Simulation summary

GGA-PBEsol run on L12 scandium trialuminide, pressure: 10 GPa finished: volume = 15.4 Å3/atom
PBE+D3(BJ) run on hcp Sn (P63/mmc) finished: volume = 26.5 Å3/atom; vs measured: Sn (I41/amd): volume 27.06 Å³/atom (298 K, diffraction)
r²SCAN run on ordered Ti0.5Zr0.5Ni (Fm-3m) finished: volume = 14.9 Å3/atom
GGA-PBEsol run on rock-salt TiC (Fm-3m) finished: volume = 9.9 Å3/atom; vs measured: volume 10.13 Å³/atom (diffraction)
GGA-PBEsol run on Hf3AlB8 (P6/mmm) finished: volume = 9.4 Å3/atom
PET-OMAD-S (machine-learned potential) run on TiSi2C3 (I-4m2), -1% (001) biaxial strain finished: volume = 11.1 Å3/atom
TPSS run on zinc-blende aluminium phosphide, +3% (001) biaxial strain finished: volume = 21.3 Å3/atom
GGA-PBEsol run on NaAg2 (Fd-3m), +1% (001) biaxial strain finished: volume = 20.4 Å3/atom; vs measured: unstrained NaAg2 (Fd-3m): volume 20.72 Å³/atom (diffraction)
r²SCAN run on WMoGeSi3 (P4mm) finished: volume = 13.8 Å3/atom
GGA-PBEsol run on SnS2 (tin(IV) sulfide) (I-42d) finished: volume = 27.5 Å3/atom
DFT-LDA run on rhombohedral Al4C3 (R-3m), +2.4% uniaxial strain along [0001] finished: volume = 11.5 Å3/atom; vs measured: unstrained Al4C3 (R-3m): volume 11.42 Å³/atom (diffraction)
MS2 run on GaInP2 (P-4m2) finished: volume = 23.1 Å3/atom
GGA-PBE run on PbGaSiH (P3m1) finished: volume = 19.0 Å3/atom
r²SCAN run on Ba3Al2Si2 (Immm) finished: volume = 31.6 Å3/atom; vs measured: volume 29.86 Å³/atom (diffraction)
GGA-PBE run on Ag2CuAl (P3m1) finished: volume = 15.9 Å3/atom
GGA-PBEsol run on hcp scandium finished: volume = 23.6 Å3/atom; vs measured: volume 24.81 Å³/atom (diffraction)